First-principles data

GGA-PBEsol run on Cu2NiSn [Amm2], +2% biaxial strain in the (001) plane finished: lattice parameter along the a axis = 4.338 Å, unit-cell parameter b = 5.539 Å, c-axis lattice parameter = 9.023 Å, calculated density = 9.330 g/cm3, avg. NN distance r_NN = 2.557 Å, minimum distance from Sn to its nearest neighbors = 2.641 Å
PET-MAD-S 1.6 (machine-learned potential) run on Hf₂Ti₂AlN₃ [P6₃/mmc] finished: cell volume per atom = 12.5 Å3/atom
PET-OMAD-S (machine-learned potential) run on pyrochlore lanthanum dititanate, under uniaxial strain of -1.5% in the [110] direction finished: cell volume per atom = 12.7 Å3/atom [experimental value: unstrained La2Ti2O7 (P21): volume 12.65 Å³/atom (diffraction)]
PET-MAD-S 1.6 (machine-learned potential) run on Li2AuGe [F-43m] finished: K_0 = 69 GPa
Stillinger-Weber (force field) run on W2S3Se, sheet, +0.5% uniaxial strain in its plane, at right angles to a shortest lattice vector finished: ΔE vs. the undeformed cell = 0.282 meV atom⁻¹, uniaxial stress (tension positive) = 0.615 N/m
LDA run on MnO (manganese(II) oxide) [I-4m2], -0.75% (001) biaxial strain finished: largest single-site spin moment (m_max) = 3.295 Bohr magnetons, ΔE vs. the undeformed cell = 0.564 meV atom⁻¹, average in-plane stress (σ_xx + σ_yy)/2 (tensile > 0) = -0.994 GPa [experimental value: MnO (Fm-3m): ordered moment 4.61 μB (for Mn, at 2 K, by neutron diffraction, on a powder)]
r2SCAN+D3(BJ) run on ordered Hf₀.₇₅Zr₀.₂₅Se₂ [C2/m], +2% equibiaxial strain in (100), other strain components zero finished: avg. NN distance r_NN = 2.681 Å, minimum distance from Hf to its nearest neighbors = 2.678 Å, first-shell Hf bond distance (max.) = 2.683 Å
GGA-PBE run on CaZrO3 [P4mm] (remark: without LO-TO splitting) finished: maximum zone-center phonon frequency (no LO-TO splitting) = 590 cm^-1
PBE+D3(BJ) run on 1T-HfSe2 [P-3m1], +1.6% biaxial strain in the (0001) plane finished: cell volume per atom = 24.8 Å3/atom
LDA run on Sc₃In₂GaN₆ [C2/m] finished: cell volume per atom = 11.2 Å3/atom
GGA-PBEsol run on MoS2, sheet finished: electron affinity = 4.12 eV
HSE run on MgZn₂O₃ [P3m1], P3m1 ordered phase, 17% dissimilar pairs finished: calculated energy gap = 2.83 eV [experimental value: MgZn2O3 (alloy, P63mc): band gap 3.99 eV (film, optical transmission)]